Calculated properties

Calculations on Rb2NaRhF6 (Fm-3m, #225) with rev-vdW-DF2 yield an average volume per atom of 15.5 Å³/atom. Experiment gives Rb2NaRhF6 (Fm-3m) a volume of 15.31 Å³/atom (diffraction).

Calculations on Sc5C3N (P6_3mc, #186) with SOGGA yield an average volume per atom of 15.2 Å³/atom.